Computed values

Nd2O2Te [I4/mmm] by DFT-HSE06 (remark: 4f levels left out) → calculated band gap 2.26 eV
CsCuBrF2 [#63] by DFT-HSE06 → calculated band gap 2.65 eV
Sr2CaNpO6 [P21/c] by DFT-HSE06 → calculated band gap 4.24 eV
Sc2PtAg [#123] by DFT-r2SCAN → calculated band gap 0.00 eV
Cs4Hg3Br10 [#139] by r²SCAN+rVV10 → calculated band gap 0.00 eV
Eu2Fe(BO3)2 [#12] by DFT-HSE06 → calculated band gap 1.81 eV
silver phosphate (Ag3PO4) [#31] by DFT-HSE06 → calculated band gap 1.82 eV
Cu2Mn3O8 [C2/m] by DFT-HSE06 → calculated band gap 2.46 eV
tungsten diselenide (WSe2) [#186] by DFT-HSE06 → calculated band gap 1.57 eV; vs observed: WSe2 (2H, P63/mmc): band gap 1.3 eV (time-resolved ARPES)
(NH4)2MgF4 [#14] by DFT-HSE06 → calculated band gap 8.63 eV
AgScSbS4 [#74] by DFT-HSE06 → calculated band gap 0.00 eV
Li2TbSbS4 [#10] by DFT-r2SCAN (remark: 4f levels left out) → calculated band gap 1.69 eV
TmRuF7 [#11] by DFT-HSE06 (remark: 4f levels left out) → calculated band gap 2.57 eV
Cs4Pm3YS8 [R-3m] by DFT-HSE06 (remark: 4f levels left out) → calculated band gap 3.00 eV
Sr2ZnAsN [#11] by DFT-HSE06 → calculated band gap 1.51 eV
Na3OsN3 [#63] by DFT-HSE06 → calculated band gap 3.28 eV